Calculated properties

1. Cu4CdSrO6 (Pmm2): DFT-PBEsol ΔE_f -1.04 eV atom⁻¹
2. HgCd2S2Te (I-4m2): Stillinger-Weber (force field) polycrystalline shear modulus in the Voigt-Reuss-Hill approximation 25.38 GPa, Young's modulus (Voigt–Reuss–Hill average) 65.95 GPa, elastic constant C11 85.58 GPa, elastic constant C12 32.92 GPa, elastic constant C13 43.01 GPa, elastic constant C33 83.84 GPa
3. FeLaBa2O6 (Fm-3m), constrained to the Ba2ScFeO6 lattice: LAK maximum atom-resolved spin moment 2.688 μB
4. Ir6RuTi (P4/mmm): SCAN density of electronic states g(E) within roughly 0.2 eV on either side of the Fermi level 0.721 states/eV per atom
5. SnNi (P6_3/mmc): DFT (r2SCAN) density of electronic states g(E) within roughly 0.2 eV on either side of the Fermi level 0.501 states/eV per atom, mean Fermi velocity ⟨v_F⟩ 7.239 10⁵ m/s
6. double perovskite NbScBa2O6 (Fm-3m): DFT (r2SCAN) mass density 6.042 g/cc, mean nearest-neighbour (NN) spacing 2.195 Å, a-axis lattice constant 8.238 Å, average of the 5 shortest interatomic distances from the Ba site 2.913 Å [experimental value: a = 8.234 Å (X-ray powder diffraction)]
7. MnAuO2 (C2/m): MACE-MPA-0 (machine-learned potential) (remark: not the ground state) frequency of the lowest Γ-point optical mode (negative values denote imaginary frequencies) 112.2 1/cm
8. Li3RhO4 (Cmmm): DFT (LDA) (remark: not the ground state) net magnetic moment μ 0.20 μB/atom